DFT results

Formula & Space group & System & experimental value & Method & Remark & Result \\
\hline
monoclinic Ta16PdZn7O48 & C2/m & - & - & r2SCANh & - & crystal density 8.50 g/cm³; ΔE vs. competing phases 23 meV per atom \\
cubic Cu3Ge (copper germanide) & Pm-3m & (111) slab & - & r2SCAN meta-GGA & - & surface energy per unit area 1.02 J m-2 \\
monoclinic CoLi2N & C2/m & - & - & r2SCAN meta-GGA & - & crystal density 3.13 g/cm³; ΔE vs. competing phases 42 meV per atom; cohesive energy per atom 3.50 eV per atom \\
monoclinic Ta8InB2Te8 & Cm & - & - & r2SCAN meta-GGA & - & shear modulus G 15 GPa; elastic modulus 37 GPa \\
tetragonal Bi2Tc4Ti6Ba & P4/mmm & (001) slab & - & r2SCAN meta-GGA & - & work function 1.44 eV \\
rhombohedral ordered Hg0.5Cd0.5In3Ge3SbO14 & R-3m & - & - & HSE06 hybrid DFT & - & calculated band-gap energy 2.25 eV \\
rhombohedral Pb2Zr7C6 & R-3m & - & - & r2SCAN meta-GGA & - & crystal density 7.63 g/cm³; ΔE vs. competing phases 51 meV per atom; cohesive energy per atom 6.92 eV per atom; N(EF) 0.30 per eV per atom \\
YZrCu2 & Amm2 & - & - & DFT (PBEsol) & - & average volume per atom 18.7 Å^3/atom \\
Sr2In2Ta3O10 & I4/mmm & - & - & r2SCAN+rVV10 & - & shear modulus G 53 GPa; elastic modulus 139 GPa \\
trigonal Sn2Sc9N8 & P-3m1 & - & - & r2SCAN meta-GGA & - & average volume per atom 13.3 Å^3/atom \\
CaInP12ON21 & P21/m & - & - & r2SCAN+rVV10 & - & crystal density 3.59 g/cm³; ΔE vs. competing phases -23 meV per atom; cohesive energy per atom 4.92 eV per atom \\
hexagonal Mn3CoZn3O7 & P6_3 & - & - & r2SCAN meta-GGA & - & bulk elastic modulus 135 GPa \\
tetragonal CuNiTi & I4mm & (110) slab, no spin & - & r2SCAN meta-GGA & - & work function 4.59 eV \\
trigonal PbAg2Te3 & P-3m1 & (10-12) slab & - & RPBE & on (10−12), nearest to Te & dissociative chemisorption energy of O2 with fragments on neighbouring sites at the RPBE level -2.03 eV \\
Sn & I-43m & - & Sn (I41/amd): Young's modulus 50 GPa; Sn (tetragonal, I41/amd): shear modulus 20.4 GPa (polycrystal) & r2SCAN+rVV10 & - & shear modulus G 21 GPa; elastic modulus 54 GPa \\
monoclinic Al2GaZnSiN5 & P2_1 & (10-1) slab & - & r2SCAN meta-GGA & - & surface energy per unit area 2.14 J m-2 \\
tetragonal Co4FeMn3 & P4/mmm & (100) slab & - & r2SCAN meta-GGA & - & surface energy per unit area 2.41 J m-2 \\
tetragonal Ni3As4O8 & P-42_1c & - & - & r2SCAN+U & - & highest magnetic moment on any atom 1.68 Bohr magnetons; net magnetization 0.00 T; ferromagnetic stabilization energy relative to the lowest competing magnetic order -7 meV per magnetic atom \\
Hg2CdZnS4 & I-42m & (001) surface & - & r2SCAN meta-GGA & - & ionization potential 5.87 eV \\
SrZnO2 & P-4m2 & - & - & r2SCAN meta-GGA & - & bulk elastic modulus 99 GPa \\
orthorhombic AlScSe3 & Pnma & - & - & r2SCAN+rVV10 & - & average volume per atom 25.6 Å^3/atom \\
monoclinic Cu3Pt8Ta & C2/m & - & - & r2SCAN meta-GGA & - & crystal density 18.37 g/cm³; ΔE vs. competing phases 52 meV per atom; cohesive energy per atom 5.77 eV per atom; N(EF) 0.46 per eV per atom \\
triclinic Cd10P2O4S9F4 & P1 & - & - & r2SCAN+rVV10 & - & bulk elastic modulus 52 GPa \\
monoclinic Zr7Na2N10 & C2/m & - & - & r2SCAN meta-GGA & - & crystal density 5.16 g/cm³; ΔE vs. competing phases 50 meV per atom; cohesive energy per atom 6.35 eV per atom \\
monoclinic TiLaBaN3 & C2/c & - & - & r2SCAN meta-GGA & - & average volume per atom 17.6 Å^3/atom \\
hexagonal ordered W0.5Mo0.5N2H2 & P-6m2 & - & - & r2SCAN+rVV10 & - & magnetization M 0.00 Bohr magnetons per atom \\
Mn3Fe8Si5 & Pm-3m & - & - & r2SCAN meta-GGA & - & crystal density 7.35 g/cm³; ΔE vs. competing phases 86 meV per atom; cohesive energy per atom 4.61 eV per atom; N(EF) 0.36 per eV per atom \\
monoclinic HgCd2O3HCl & C2/m & - & - & HSE06 hybrid DFT & - & calculated lowest direct bandgap 2.36 eV \\
monoclinic GeMo2O5 & C2/c & - & - & r2SCAN+U & - & average volume per atom 11.3 Å^3/atom \\
TiW17S36 & P-6m2 & - & - & vdW-DF3-opt2 & - & magnetization M 0.00 Bohr magnetons per atom \\
InBAs2 & I-42d & (110) surface & - & r2SCAN+rVV10 & - & surface energy per unit area 0.86 J m-2 \\
trigonal SiAsH & P3m1 & - & - & DD-RSH-CAM with spin-orbit coupling & - & calculated band-gap energy 3.10 eV \\